Calculated properties

NiAl4(10-11) (R-3m), 7.3 Å slab by PBE → surface energy 1.03 J/m2
Nb, (111) film, roughly 8 Å in thickness, outermost Nb sites occupied by Mo by r2SCAN → work function 4.18 eV
GeSb2Se2Te2 (R3m) by LDA+SOC (remark: doubtful: it includes the strain energy of another functional's geometry) → energy of formation -0.15 eV/atom
PdNiGe (Pmn21), neutral missing palladium atom (V(Pd)) (site 2 of 2), supercell of 24 atoms by PBEsol → mean outward shift of the defect site's first shell of neighbours -0.086 Å, largest shift of a host atom 0.273 Å
Ta2NiSe5 (Cmcm) by PBE → density of states within about 0.4 eV of the Fermi level 0.264 states/eV per atom
ScNbH2 (Pmmm) by PBE → density of states within about 0.4 eV of the Fermi level 0.448 states/eV per atom
ZrLi(100) (P4/nmm), 6.0 Å slab by PET-OMAD-S (machine-learned potential) → surface energy 1.17 J/m2
Pt9AuHg2P2 (Cmmm), middle pair by r2SCAN → density of states within about 0.4 eV of the Fermi level 0.316 states/eV per atom, interaction energy of the pair (negative for attraction) 0.027 eV
Sn3SiGe2C6 (Cm), B substituting for Ge, 1 in 6 by rSCAN (remark: doubtful: it includes the strain energy of another functional's geometry) → substitution energy 2.06 eV
monoclinic ZrO2(001) (P21/c), 8.0 Å slab by HSE06 (remark: doubtful: the cells may differ in a second way, such as a distortion that only some of them made, so their differences needn't come from the stated change) → calculated band gap 5.48 eV; vs observed: bulk ZrO2 (P21/c): band gap = 5.5 eV
Al2O3 (R3m), lead replacing aluminum (Pb(Al)) (6-fold site), 1/14 substitution by WC (remark: doubtful: it includes the strain energy of another functional's geometry) → substitution energy 6.41 eV
cubic Mn3Ga (Fm-3m) by PBEsol (remark: not the ground state; doubtful: the cells may be in different spin or electronic states, so their differences needn't come from the stated change) → density of states within about 0.2 eV of the Fermi level 1.380 states/eV per atom